Computed values

| compound | space group | case | theory | remark | result | observed |
|---|---|---|---|---|---|---|
| TiTaAl4 | Amm2 | - | DFT-PBE | - | electronic density of states near the Fermi level (within about 0.2 eV) 0.575 states/eV per atom | - |
| 3R-CuYO2 | - | +4.5% shear strain between [0001] and [1-100] | DFT-PBEsol | - | strain energy 1.283 meV/atom; shear stress 0.597 GPa | - |
| SnSSe | P-6m2 | on the lattice of TiSSe | PBE+D3(BJ) | - | electronic density of states near the Fermi level (within about 0.2 eV) 0.430 states/eV per atom | - |
| HfVO4 | P2_1 | no spin | DFT-HSE06 | doubtful: the k-points may have missed a band edge, or a crossing of bands | calculated E_g 0.46 eV | - |
| ZrNbN2 | P-6m2 | +0.5% biaxial strain in the (0001) plane | DFT-PBEsol | - | (0001) out-of-plane strain -0.273 % | - |
| TiNbO4 | I-4m2 | - | DFT-PBE | - | lattice parameter a 3.925 Å; c 9.791 Å; density 4.508 g/cc; ⟨d_NN⟩ 2.006 Å | - |
| TiNbCN | Cm | -1.5% biaxial strain in the (001) plane | DFT-PBE | - | electronic density of states near the Fermi level (within about 0.4 eV) 0.334 states/eV per atom | - |
| Ag3Cu3Sn2 | Pmm2 | - | PET-OMat-S (machine-learned potential) | - | bulk modulus K 85 GPa | - |
| TaNb3C4 | Pmmm | +3% uniaxial strain along [001], other dimensions held | DFT-PBEsol | - | electronic density of states near the Fermi level (within about 0.2 eV) 0.346 states/eV per atom; strain energy 16.32 meV/atom; uniaxial stress (+ tensile, − compressive) 15.79 GPa | - |
| Sr2RuPbO6 | I4/m | - | DFT-PBEsol | - | enthalpy of formation -1.84 eV per atom | - |
| MoS2 (molybdenum disulfide) | R3m | on the lattice of MoSe2 | HSE06@PBE | - | calculated minimum direct band gap 1.903 eV | - |
| Ga5AlN4P2 | Cm | - | DFT-PBE | - | enthalpy of formation -0.37 eV per atom | - |
| LiAgTaNbO6 | R3 | - | MACE-MPA-0 (machine-learned potential) | - | stiffness matrix element C44 39.78 GPa; Poisson's ratio (Hill) 0.290; polycrystalline longitudinal sound velocity 5.011 km/s; polycrystalline transverse sound velocity 2.723 km/s; elastic Debye temperature θ_D 394.6 K | - |
| Hf3TaSi8 | C222 | - | DFT-PBE | - | calculated E_g 0.00 eV | - |
| Ta4MoC5 | R-3m | -0.75% biaxial strain in the (10-10) plane | DFT-PBEsol | - | lattice parameter a 3.133 Å; c 37.90 Å; density 13.69 g/cc; ⟨d_NN⟩ 2.195 Å; shortest center-to-vertex distance in the Ta coordination polyhedron 2.193 Å; longest Ta bond length in the first coordination shell 2.222 Å | - |
| Ag3Bi | Pm-3m | - | PET-OMAD-S (machine-learned potential) | - | bulk modulus K 82 GPa | - |
| Al3P2As | Imm2 | - | MACE-MPA-0 (machine-learned potential) | - | bulk modulus K 94 GPa | - |
| Hf2PtSnS8 | - | sheet | DFT-PBE | - | calculated E_g 1.00 eV | - |
| Pb3ZrTi2O9 | P4/mmm | - | DFT-PBE | doubtful: it includes the strain energy of another functional's geometry | enthalpy of formation -2.31 eV per atom | - |
| SiO2 (silica) | Pna2_1 | +3% biaxial strain in the (001) plane, other dimensions held | PBE+D3(BJ) | doubtful | hole effective mass m_h* harmonically averaged over directions 1.797 mₑ | - |
| SnSe2 (tin diselenide) | - | 2D form | optB88-vdW | without LO-TO splitting | ω_max(Γ) 251 1/cm | - |
| W3Mo | P-1 | - | EAM (force field) | - | E − E(P2/m ordering) 1.581 meV/atom | - |
| InCu7O4 | C2/m | - | DFT-r2SCAN | - | calculated E_g 0.51 eV | - |
| Ba2ZrPbO6 | P4/mmm | +1% biaxial strain in the (110) plane | DFT-PBE | doubtful | hole effective mass m_h* harmonically averaged over directions 1.210 mₑ | - |
| LaNbS4 | I-4m2 | at 3 GPa | DFT-PBEsol | - | lattice parameter a 5.024 Å; c 12.25 Å; density 3.869 g/cc; ⟨d_NN⟩ 2.447 Å; mean bond length between the La site and its 6 nearest neighbours 2.722 Å | - |
| Ge2Si | Imm2 | at 2 GPa | GFN1-xTB (tight binding) | - | calculated E_g 0.24 eV | - |
| BaZrO3 (barium zirconate) | I4/mcm | - | GLLB-SC | - | effective mass of electrons 0.60 mₑ | - |
| Hf2S3Se | - | 2D form | DFT-PBEsol | - | electron affinity 5.19 eV | - |
| InGa3Al2N6 | P3m1 | - | PET-OMAD-S (machine-learned potential) | - | mean atomic volume 11.7 A^3/atom | - |
| rock-salt HfC | Fm-3m | - | optB86b-vdW | - | electronic density of states near the Fermi level (within about 0.2 eV) 0.140 states/eV per atom | - |
| As2Te3 (arsenic telluride) | C2/m | - | PBEsol+D3 | - | mean atomic volume 27.5 A^3/atom | volume 28.35 Å³/atom (300 K, diffraction) |
| perovskite rubidium manganese fluoride | - | - | PBEsol0 | not the ground state | maximum atom-resolved spin moment 4.656 μ_B | - |